DFT results

monoclinic Mn₂O₅P (No. 15); r2SCAN+U; enthalpy of formation -2.3 eV/atom
rhombohedral SmPmN₂ (No. 166), compare: mixture; PBE against the same mixture; formation energy from competing phases (GGA-PBE) 1 meV/atom
tetragonal Au₂BaSe₂ (No. 92); r²SCAN; enthalpy of formation -1.0 eV/atom
KBe4SbO7 (P63mc); r²SCAN; density ρ 4.42 g/cm^3; formation energy with respect to competing phases -23 meV/atom; E_coh 5.50 eV/atom
SrC2-II (C2/c); HSE; enthalpy of formation 0.0 eV/atom; vs expt.: SrC2 (I4/mmm): formation enthalpy -18 kcal/mol (298 K)
KB3O4F2 (P21); GGA-PBE; volume 16 A^3/atom
orthorhombic La₂O₂S (No. 58); r²SCAN; total magnetic moment per atom 0.0 Bohr magnetons per atom
monoclinic OsAgO₃ (No. 12); r²SCAN; calculated bandgap 0.7 eV
cubic V₂MnO₄; r2SCAN+U; max. atomic moment 4.01 μB; μ0M 0.15 T; E(lowest non-FM order) − E(FM) -28 meV per magnetic atom; vs expt.: ordered moment 4.2 μB (for Mn, roughly, at 5 K, by neutron diffraction, on a powder), saturation moment per atom 0.293 μB (spinel)
Cs2SiP2 (Ibam); an optimally tuned hybrid (PBE-based, with a spin-orbit correction); calculated Eg,dir − Eg,fund (OT hybrid functional) 0.32 eV
orthorhombic Zr₂IBr₃ (No. 31); r2SCAN+rVV10; density ρ 5.52 g/cm^3; formation energy with respect to competing phases 32 meV/atom; E_coh 4.34 eV/atom
rhombohedral LaSbOTe₂ (No. 166); r2SCAN+rVV10; total magnetic moment per atom 0.0 Bohr magnetons per atom
elpasolite LaNaCs₂Br₆; PBEsol, harmonic; lowest Γ-point optical phonon frequency (PBEsol, negative if imaginary) -27 cm^-1; PBEsol maximum zone-center phonon frequency without the nonanalytic term 181 cm^-1; PBEsol-calculated frequency of the lowest-lying cell-doubling phonon (negative for an unstable mode) -26 cm^-1; PBEsol minimum phonon frequency ω_min (negative if imaginary, otherwise set to 0) -27 cm^-1; maximum lattice vibrational frequency at the PBEsol level 210 cm^-1
orthorhombic CoUSi (No. 62); r²SCAN; total magnetic moment per atom 0.5 Bohr magnetons per atom
Ti3MoAl2 (P-3m1); GGA-PBE; shear modulus G 66.9 GPa; Young's modulus E 173 GPa
monoclinic Ir₂Zr₂Si (No. 12); GGA-PBE; density ρ 11.20 g/cm^3; formation energy with respect to competing phases 135 meV/atom; E_coh 7.22 eV/atom; total DOS at the Fermi energy 0.61 per eV per atom